First-principles data

CsCNS [Pnma], +3.6% shear deformation between [010] and [001]
functional: HSE06@PBE
calculated band gap: 5.3 eV

In4Cu [I4/mmm]
functional: DFT (PBEsol)
calculated band gap: 0.0 eV

ordered Sn0.2Si0.8C [P3m1]
functional: GFN1-xTB (tight binding)
calculated band gap: 1.8 eV

PdSc2O3S [P-6m2]
functional: DFT (PBE)
calculated band gap: 0.0 eV

TiZrSr2O6 [P4mm], in the unit cell of Ba2ZrTiO6
functional: MS2
calculated band gap: 2.9 eV

alpha-SnSe [Pnma]
functional: PBE0@PBE
remark: doubtful: the step to a band edge, which was taken from another method's bands, may not hold here
calculated band gap: 1.7 eV
measured: band gap = 0.9 eV (approximate)

ordered In0.5Al0.5N [I-42d], +1.2% (001) biaxial strain
functional: WC
calculated band gap: 1.4 eV
measured: In0.5Al0.5N (alloy, wurtzite, P63mc): optical gap = 2.56 eV (film, sputtered on sapphire, degenerate n-type 10^20-10^21 cm-3, Burstein-Moss shifted)

ordered In0.5Ga0.5N [P3m1]
functional: DFT (PBEsol)
calculated band gap: 0.2 eV
measured: In0.5Ga0.5N (alloy, wurtzite, P63mc): band gap = 1.75 eV (film, 295 K, optical absorption)

Ni6CoPd [R-3m], at a pressure of 10 GPa
functional: DFT (PBEsol)
calculated band gap: 0.0 eV

Ti3Ta3Al2C4 [P3m1], +1% biaxial strain in the (10-10) plane, other dimensions held
functional: DFT (PBE)
calculated band gap: 0.0 eV

LuYAl2O6 [I-42m]
functional: DFT (PBEsol)
calculated band gap: 3.8 eV

Zr2GeSiO8 [R3m]
functional: HSE06@PBE
calculated band gap: 6.2 eV